TiNbIr6 (space group P4/mmm, No. 123) by DFT-PBEsol => resistivity at 300 K 9.8 μΩ cm
beta-GaSe (space group P63/mmc, No. 194) by r2SCAN+D3(BJ) (remark: without LO-TO splitting) => highest zone-center phonon 310 cm-1 [experimental value: highest zone-centre phonon 306.4 cm⁻¹ (hexagonal layered (beta), single crystal, Raman scattering)]